Simulation summary

S3 Se1 V1 Zr1 in Pm, [010] axis strained uniaxially by -0.75% | rVV10 | atomic volume: 21.1 Å^3/atom
Ba$_4$PtP (barium platinum phosphide) in P2/m | HSE06 | average DOS within approximately ±0.2 eV of the Fermi level: 0.464 states/eV per atom
AlPd2Cu in P4/mmm | HSE06 | elastic stiffness c13: 145.5 GPa | elastic stiffness c33: 195.9 GPa | elastic stiffness c44: 93.47 GPa | ν$_H$: 0.327 | longitudinal wave velocity of the polycrystalline aggregate: 5.179 km s⁻¹ | transverse sound velocity v$_t$ of the polycrystalline aggregate: 2.628 km s⁻¹
WN2 in R-3m | LDA | average DOS within approximately ±0.2 eV of the Fermi level: 0.346 states/eV per atom | average v$_F$: 5.344 10⁵ m/s
La$_2$Hf$_2$O$_7$ (lanthanum hafnium oxide) in P2$_1$, cell parameters taken from La$_2$Ti$_2$O$_7$ | PBEsol | ε(0): 23.1 [observed: La2Hf2O7 (phase not stated): static permittivity 22 (298 K, 25 nm epitaxial film on Si(001), high frequency, approximate, C-V accumulation capacitance)]
Mg3SeTe2 in P-3m1 | PET-OMAD-S (machine-learned potential) | G$_{VRH}$: 32.22 GPa | VRH Young's modulus: 80.36 GPa | ν$_H$: 0.247 | longitudinal wave velocity of the polycrystalline aggregate: 4.505 km s⁻¹ | transverse sound velocity v$_t$ of the polycrystalline aggregate: 2.611 km s⁻¹ | elastic-constant Debye temperature T$_D$: 299.8 K
S3 Sb2 in R$\bar{3}$c, pressure: 1.5 GPa | PBEsol (remark: doubtful: it relaxed to a cell whose proportions differ from the given one's by over 8%) | atomic volume: 25.0 Å^3/atom [observed: S3 Sb2 (Pnma) at ambient pressure: volume 24.36 Å³/atom (diffraction)]
YNiSe$_3$ (yttrium nickel selenide) in Pnma | r2SCAN (remark: doubtful: it includes the strain energy of another functional's geometry) | ΔE$_f$: -1.11 eV per atom